DFT results

Q: What does r2SCAN meta-GGA give for YCoB4 in Pbam?
A: The volume per atom is 9.5 Å3/atom.

Q: What does r2SCAN meta-GGA give for the (111) surface plane of WOs in Pmma?
A: The surface energy is 3.04 J/m2.

Q: What does r2SCAN meta-GGA give for ordered Sr0.5Ca1.5Cd in P6/mmm?
A: The ΔEf is -0.14 eV per atom.

Q: What does HSE06+D3 give for BaMgHgSb2 in P3m1?
A: The magnetization M is 0.00 μ_B/atom.

Q: What does r2SCAN meta-GGA give for the (100) surface of BeAl2O4 in Fd-3m?
A: The surface energy is 1.59 J/m2.

Q: What does r2SCAN meta-GGA give for LaSiBO5 in P3_1?
A: The volume per atom is 11.5 Å3/atom.
Experiment gives it a volume of 11.33 Å³/atom (diffraction).

Task: estimate the r2SCAN+D4 result for GeSiAs in R-3m.
Answer: volume per atom 22.7 Å3/atom

Q: What does r2SCAN+rVV10 give for CuGaGe2P4 in P-42m?
A: The ΔEf is -0.23 eV per atom.